First-principles data

r²SCAN predicts that C36 MgNi2 has a volume of 13 Å³ per atom. Measurements on MgNi2 (P63/mmc) find a volume of 13.29 Å³/atom (diffraction). r²SCAN gives SrCa2Al (P4/mmm) a volume of 37 Å³ per atom. r²SCAN predicts that CaMgZn (P21/c) has a volume of 25 Å³ per atom. r²SCAN gives LaPdAu2Zn2 (Cmmm) a volume of 19 Å³ per atom. r2SCAN+U predicts that SrCa7Mn5Ti3O22 (P1) has a volume of 12 Å³ per atom. r2SCAN+U gives Ba2SnVO6 (I4/mmm) a volume of 13 Å³ per atom. r2SCAN+U predicts that SrUCl6 (R-3) has a volume of 32 Å³ per atom. r2SCAN+rVV10 gives Sr2SeBr2 (R-3m) a volume of 34 Å³ per atom. r²SCAN gives Sc6SnSi2Se3 (C2/m) a volume of 21 Å³ per atom. r²SCAN predicts that Sr3Ni4Zn4 (I-43m) has a volume of 19 Å³ per atom. r²SCAN gives ZrSiSb2 (Pm) a volume of 22 Å³ per atom. r²SCAN gives Ba5PtN (C2/c) a volume of 51 Å³ per atom. r²SCAN predicts that Hf6RuRh5 (Cmmm) has a volume of 17 Å³ per atom. r²SCAN predicts that Pb4RhSb3O13 (R3m) has a volume of 14 Å³ per atom. r2SCAN+rVV10 gives K3Gd3P4S16 (C2/c) a volume of 26 Å³ per atom. r²SCAN predicts that SrPd2Pt3 (P6/mmm) has a volume of 19 Å³ per atom. r2SCAN+U+rVV10 gives MoAs2O7 (P21/c) a volume of 14 Å³ per atom. In the lab, it shows a volume of 14.08 Å³/atom (293 K, diffraction). r2SCAN+rVV10 predicts that AsHSe2 (P-1) has a volume of 22 Å³ per atom. r2SCAN+rVV10 predicts that RbZnScBr6 (P312) has a volume of 33 Å³ per atom. r2SCAN+rVV10 gives LiBaAs (P-6m2) a volume of 27 Å³ per atom. r²SCAN predicts that TaPd12Al3 (P4/mmm) has a volume of 15 Å³ per atom. r2SCAN+rVV10 gives Sb3AsTe3 (R-3m) a volume of 31 Å³ per atom. r2SCAN+U predicts that KNi3AlSi3O10(OH)2 (P1) has a volume of 11 Å³ per atom. r2SCAN+U+rVV10 predicts that HgMoCl5 (P-1) has a volume of 28 Å³ per atom.